First-principles data

formula  space group  case  lab value  theory  remark  result
Ni2GeSi  Pmc21  (010) surface, 11.5 Å film  -  PBE  -  E_vac − EF 4.33 eV
CuNi(110) slab  Pm-3m, cubic  4.0 Å film  -  PBE  -  total magnetic moment per atom 0.24 μB per atom
Sn2Li7  Cmmm, orthorhombic  V_Li^× center (site 1 of 6), 36-atom cell, Sn-rich  -  PBEsol  -  ΔEf 0.31 eV
MoW3S3Se5  P3m1, trigonal  P_Se center (site 4 of 5), 1 in 15  -  PBE+D3(BJ)  -  a-axis lattice constant 3.229 Å; cell length c 24.85 Å; mean distance between the dopant and its 3 nearest neighbours 2.405 Å; ΔV_atom/V_atom -0.939 %
MgCd2ZnTe2S2  P1  -  -  GLLB-SC  -  harmonic mean of the directional hole effective masses 0.386 m_e
BiSb3Se2Te4  Pm  sheet, 1 layer  -  r²SCAN+D3(BJ)  doubtful  valence band maximum below the vacuum level 5.07 eV
HfTi2  C2/m  (110) surface, 11.5 Å film  -  PET-OMat-S (machine-learned potential)  -  specific surface energy 1.82 J m⁻²
InBiSe3  R3m, rhombohedral  -  InBiSe3 (alloy, R-3m): band gap = 0.85 eV (film, optical)  HSE06@PBE  -  computed energy gap 0.85 eV
Ta5NbO15  P1  -  -  HSE06@PBE  -  computed energy gap 4.86 eV
tetragonal tungsten trioxide(100) slab  P4/ncc, tetragonal  7.9 Å film  -  PBE  doubtful: it includes the strain energy of another functional's geometry  specific surface energy 0.84 J m⁻²
ω-tungsten diboride  -  V_B^× center (site 2 of 3), 48-atom cell  -  r²SCAN+rVV10  -  DOS within ~0.4 eV of EF 0.267 states/eV per atom
2H-zinc selenide(11-20) slab  -  8.0 Å film  ZnSe (F-43m): ionisation energy = 6.82 eV (vacuum-cleaved surface)  PBEsol  -  valence band maximum below the vacuum level 5.85 eV
AlGa3As4  I222, orthorhombic  Sn_Al center, under +0.5% of biaxial strain in the (100) plane, 1 in 4  -  PET-OMAD-S (machine-learned potential)  -  substitution energy 0.86 eV
marcasite-type ruthenium ditelluride(010) slab  Pnnm, orthorhombic  9.6 Å film  -  PET-OMat-S (machine-learned potential)  -  specific surface energy 0.84 J m⁻²
Ni2IrCoSi8  C2/m, monoclinic  -  -  LDA  -  formation energy from the elements -0.54 eV/atom
MoTe4Br  P-1  sheet, 1 layer  -  LDA  doubtful  harmonic mean of the directional hole effective masses 0.404 m_e